DFT results

- CrB-type YGe, +2.4% [010]/[100] shear strain: DFT (LDA) (remark: without LO-TO splitting) maximum zone-center phonon frequency (no LO-TO splitting) 216 1/cm
- Eu2Ag6AlGa3 [P-6m2]: DFT-r2SCAN (remark: without LO-TO splitting) maximum zone-center phonon frequency (no LO-TO splitting) 278 1/cm
- MgCN2 [I-42d]: DFT-PBEsol (remark: without LO-TO splitting) maximum zone-center phonon frequency (no LO-TO splitting) 2101 1/cm
- SiC [Cm], at 3 GPa: GFN1-xTB (tight binding) (remark: without LO-TO splitting) maximum zone-center phonon frequency (no LO-TO splitting) 1028 1/cm [measured: SiC (3-layer polytype, F-43m) at ambient pressure: highest zone-centre phonon = 795 cm⁻¹ (Raman)]
- Ca2Mg2AsTe2Cl [Imm2]: DFT-r2SCAN (remark: without LO-TO splitting) maximum zone-center phonon frequency (no LO-TO splitting) 289 1/cm
- ScAs3Se6 [R3m]: r²SCAN+D3(BJ) (remark: without LO-TO splitting) maximum zone-center phonon frequency (no LO-TO splitting) 302 1/cm
- TiWAl [Fmm2, no. 42]: DFT-PBEsol (remark: without LO-TO splitting) maximum zone-center phonon frequency (no LO-TO splitting) 349 1/cm
- TiSnSe2Te2 [C2/m], on the lattice of HfSnSe2Te2: DFT-PBEsol (remark: without LO-TO splitting) maximum zone-center phonon frequency (no LO-TO splitting) 238 1/cm
- Au3PSe4 [Pmn21, no. 31]: DFT-PBEsol (remark: without LO-TO splitting) maximum zone-center phonon frequency (no LO-TO splitting) 353 1/cm
- ordered Cs0.5Rb0.5InO [Cm, no. 8]: DFT-r2SCAN (remark: without LO-TO splitting) maximum zone-center phonon frequency (no LO-TO splitting) 402 1/cm
- ordered MgSbS2Br0.5Cl0.5 [Cm, no. 8]: r²SCAN+D4 (remark: without LO-TO splitting) maximum zone-center phonon frequency (no LO-TO splitting) 344 1/cm
- NaKInGaF6 [F-43m], +3% shear strain between [001] and [110]: DFT-HSE06 (remark: without LO-TO splitting) maximum zone-center phonon frequency (no LO-TO splitting) 530 1/cm